Computed values

Compound  Symmetry  Case  Functional  Remark  Result  measured
HfZrTiTeS5  P1  -  r²SCAN+rVV10  doubtful: it includes the strain energy of another functional's geometry  energy of mixing ΔE_mix (reference states: HfZrTiS6 and HfZrTiTe6, both in space group R3) 11.10 meV/atom  -
W2VMo  Fm-3m  -  DFT-PBEsol  without LO-TO splitting  top zone-centre optical mode 291 1/cm  -
Y4CuZn  P4/mmm  on the lattice of Y4AgZn  DFT-PBEsol  without LO-TO splitting  top zone-centre optical mode 140 1/cm  -
Cd2HgSe3  Cc  -  PET-OMat-S+D3(BJ) (machine-learned potential)  -  V/N 29.0 Å3/atom  -
Ba4Zr3PbO12  Im-3m  -0.8% uniaxial strain along [111]  r²SCAN+rVV10  -  total energy per atom referenced to zero strain 0.655 meV/atom; uniaxial stress σ (positive in tension) -1.760 GPa  -
Mo2RhCo  Pmmm  uniaxial strain ε = +3.6% along [001]  SCAN+rVV10  -  near-Fermi-level density of states (DOS, window half-width ≈ 0.2 eV) 0.571 states/eV per atom; mean Fermi velocity ⟨vF⟩ 4.825 10⁵ m/s  -
Co3Si  P6_3/mmc  (10-10) in-plane biaxial strain of +3%  DFT-r2SCAN  -  c-axis lattice parameter 4.026 Å; D_calc 8.076 g/cm3; nearest-neighbor distance averaged over all atoms 2.421 Å; minimum first-shell coordination distance d_min of Co 2.420 Å; d_max from Co to its first coordination shell 2.520 Å; lattice strain Δd/d0 of the (10-10) planes -1.969 %  unstrained Co3Si (P63/mmc): a = 4.98, c = 4.07 Å (powder)
As2Se3  R-3m  +2.4% biaxial strain in the (0001) plane  optPBE-vdW  -  V/N 24.9 Å3/atom  unstrained As2Se3 (P21/c): volume 25.93 Å³/atom (diffraction)
BaZrN2O8  P-3m1  -  HLE16  -  mean high-frequency relative permittivity 3.225; static refractive index n(0) averaged over directions 1.796; signed birefringence (nε − nω) -0.077  -
ordered Ga0.25Al0.75N  P-43m  (001) plane strained biaxially by +1.5%, remaining dimensions unchanged  evGW0@r²SCAN  -  theoretical band gap 4.94 eV  Ga0.25Al0.75N (alloy, wurtzite, P63mc): band gap 5.25 eV (film, 300 K, deep-UV photoluminescence)
ordered Ta0.75Nb0.25CoGe  P-43m  -  DFT-r2SCAN  -  softest optical mode frequency at q = 0 (negative if unstable) 120.5 1/cm  -
LaPdMnGe2  I-4m2  +1% biaxial strain in the (110) plane  DFT-r2SCAN  -  softest optical mode frequency at q = 0 (negative if unstable) 70.56 1/cm  -